Simulation summary

orthorhombic MgPa₂O₆(101) slab (space group Immm)
functional: r²SCAN
ionization potential: 6.94 eV

cubic yttrium zirconate (space group Fd-3m)
functional: HSE
theoretical least direct gap: 4.46 eV
theoretical band gap with spin-orbit coupling: 4.41 eV

rhombohedral Pd₆Te (space group R-3m)
functional: r2SCAN+rVV10
volume: 15.7 Å³ per atom

cubic Ir₃Al₂C(110) slab (space group P4₁32)
functional: r²SCAN
work function: 4.47 eV

rock-salt PaP
functional: r²SCAN
bulk modulus: 137 GPa

cubic SrTiO3 (space group Pm-3m)
functional: r2SCAN+U+rVV10
density: 5.13 g/cm³
measured: density 5.13 g/cm³ (specific gravity)

tetragonal Cd₅OS₄ (space group I-4m2)
functional: r²SCAN
theoretical band gap: 1.17 eV

orthorhombic CoIr₂(110) slab (space group Immm)
functional: RPBE
adsorption energy of H by RPBE: -0.38 eV
adsorption energy of S by RPBE: -1.78 eV
adsorption energy of H less that of S by RPBE: 1.40 eV

α-dicobalt silicide, boron at an interstitial site
functional: r²SCAN
binding energy of one added B atom: -1.30 eV
volume that one added B atom takes up: 8.8 Å³
change of the cell's net moment with one B atom added: -1.11 μB

monoclinic Sc₂CuSi (space group P2₁/m)
functional: r²SCAN
surface energy of the lowest termination of the easiest face: 1.21 J/m²

tetragonal Mg₅Ag₃ (space group I4/mcm)
functional: r²SCAN
volume: 19.2 Å³ per atom

Ca6Pd5 (space group C2/m)
functional: r²SCAN
volume: 24.8 Å³ per atom

tetragonal ordered In₀.₇₅Ga₀.₂₅P(110) slab (space group I-42m)
functional: r²SCAN
surface energy: 0.75 J/m²

monoclinic Ag₂HgSnSe₂S₂ (space group C2)
functional: r2SCAN+rVV10
volume: 25.8 Å³ per atom

alpha-cristobalite silica
functional: r²SCAN
bulk modulus: 15 GPa
measured: bulk modulus 16.4 GPa (Hill average of Brillouin-scattering elastic constants)

LiAuS (space group Fddd)
functional: r²SCAN
formation energy: -0.83 eV per atom